Calculated properties

formula & symmetry & system & expt. & theory & result \\
\hline
Ca$_{3}$Zn$_{8}$In$_{3}$ & C2/m & Cd on the In site (8-fold site), substitution level 1/6 & - & r2SCAN & a-axis length 13.99 Å; b lattice parameter 9.680 Å; lattice constant c 4.392 Å; average distance from the dopant site to its 8 nearest neighbors 2.898 Å; relative variation of the volume per atom -0.404 % \\
tetragonal yttrium dicarbide & I4/mmm & Cl on the C site, substitution level 1/16 & - & r2SCAN & a-axis length 3.740 Å; lattice constant c 6.244 Å; average distance from the impurity site to its closest neighbour 1.867 Å; relative variation of the volume per atom 4.450 % \\
NiAgCu$_{2}$ & R3m & - & - & PBEsol & a-axis length 2.625 Å; lattice constant c 50.37 Å; theoretical density 9.735 g/cm^3; mean nearest-neighbour distance 2.509 Å; min. internuclear distance 2.459 Å \\
Zr2N2Te & P-3m1 & Ta substituting for Zr, 1 in 12 & - & r2SCAN & a-axis length 3.693 Å; lattice constant c 7.049 Å; average distance from the dopant site to its 4 nearest neighbors 2.048 Å; relative variation of the volume per atom -0.785 % \\
Pt$_{7}$Cu & Fm$\bar{3}$m & Sb on the Pt site (next to 2 Cu and 10 Pt), substitution level 1/28 & - & r2SCAN & a-axis length 7.832 Å; average distance from the dopant site to its 12 nearest neighbors 2.783 Å; relative variation of the volume per atom 1.018 % \\
Mg$_{4}$Rh$_{7}$As$_{6}$ & Im$\bar{3}$m & Zn on the Mg site, substitution level 1/8 & - & r2SCAN & a-axis length 8.076 Å; average distance from the dopant site to its 12 nearest neighbors 2.860 Å; relative variation of the volume per atom -0.327 % \\
Cu3AsSe4 & I-42m & Ru substituting for Cu (site 2 of 2), 1 in 12 & - & r2SCAN & a-axis length 5.566 Å; lattice constant c 11.21 Å; average distance from the dopant site to its 4 nearest neighbors 2.335 Å; relative variation of the volume per atom 1.431 % \\
SnSi$_{6}$Ge$_{7}$ & Cm & - & - & r2SCAN & a-axis length 17.34 Å; b lattice parameter 3.975 Å; lattice constant c 9.739 Å \\
YAuBi$_{2}$ & C2/m & - & - & r2SCAN & a-axis length 6.515 Å; b lattice parameter 6.515 Å; lattice constant c 10.44 Å \\
TaNb$_{2}$WCo$_{12}$ & P3m1 & - & - & r2SCAN & a-axis length 5.100 Å; lattice constant c 8.197 Å \\
Heusler VFe$_{2}$Ga & - & - & a = 5.77 Å & r2SCAN & a-axis length 5.663 Å \\
Pd3Se2 & R3 & S substituting for Se, 1 in 14 & - & r2SCAN & a-axis length 6.444 Å; lattice constant c 7.830 Å; average distance from the dopant site to its 6 nearest neighbors 2.470 Å; relative variation of the volume per atom -0.633 % \\
La$_{2}$Rh$_{3}$Au & R$\bar{3}$m & Cu on the Rh site, substitution level 1/12 & - & r2SCAN & a-axis length 5.543 Å; lattice constant c 13.18 Å; average distance from the dopant site to its 6 nearest neighbors 2.681 Å; relative variation of the volume per atom -0.257 % \\
CdZn$_{2}$Se$_{3}$ & P31m & - & - & HSE06 & a-axis length 7.152 Å; lattice constant c 6.777 Å; theoretical density 5.311 g/cm^3; mean nearest-neighbour distance 2.495 Å; min. internuclear distance 2.443 Å \\
Sr3PbTe4 & P4/mmm & - & - & HSE06 & a-axis length 4.700 Å; lattice constant c 13.34 Å; theoretical density 5.524 g/cm^3; mean nearest-neighbour distance 3.310 Å; min. internuclear distance 3.300 Å \\
CdAlSbSe & R3m & Ga substituting for Al, 6.25% Ga & - & HSE06 & a-axis length 4.351 Å; lattice constant c 21.25 Å; average distance from the dopant site to its 4 nearest neighbors 2.604 Å; relative variation of the volume per atom -0.015 % \\
Cs$_{3}$MgH$_{5}$ & I4/mcm & Sb on the Mg site, substitution level 1/4 & - & PBEsol & a-axis length 8.199 Å; lattice constant c 12.70 Å; average distance from the dopant site to its 4 nearest neighbors 1.967 Å; relative variation of the volume per atom 2.037 % \\
CsBeCuS$_{2}$ & Cmme & Ga on the Be site, substitution level 1/8 & - & r2SCAN & a-axis length 5.640 Å; b lattice parameter 13.41 Å; lattice constant c 6.030 Å; average distance from the dopant site to its 4 nearest neighbors 2.347 Å; relative variation of the volume per atom 1.502 % \\
NaAuGe & Imm2 & - & a = 4.422, b = 7.238, c = 7.531 Å (diffraction, on the paper's own axes) & r2SCAN & a-axis length 4.429 Å; b lattice parameter 7.228 Å; lattice constant c 7.550 Å \\
FeIr$_{3}$ & P4/mmm & - & - & PBEsol & a-axis length 3.767 Å; lattice constant c 3.765 Å \\
Mg7InSn2 & I4/mmm & Bi substituting for Sn, 25% Bi & - & r2SCAN & a-axis length 4.805 Å; lattice constant c 21.53 Å; average distance from the dopant site to its 8 nearest neighbors 3.048 Å; relative variation of the volume per atom 2.023 % \\
La$_{4}$Ir$_{3}$Ga & Pmm2 & Co on the Ir site (site 2 of 3), substitution level 1/12 & - & r2SCAN & a-axis length 4.082 Å; b lattice parameter 4.509 Å; lattice constant c 10.76 Å; average distance from the dopant site to its 9 nearest neighbors 2.994 Å; relative variation of the volume per atom -0.674 % \\
Ca9Mg9Pd17AuSi18 & R3m & - & - & r2SCAN & a-axis length 12.75 Å; lattice constant c 20.95 Å \\
LuGaB2O5N & P1 & far pair & - & HSE06 & a-axis length 4.763 Å; b lattice parameter 4.746 Å; lattice constant c 10.68 Å; minimum N–N separation 5.185 Å \\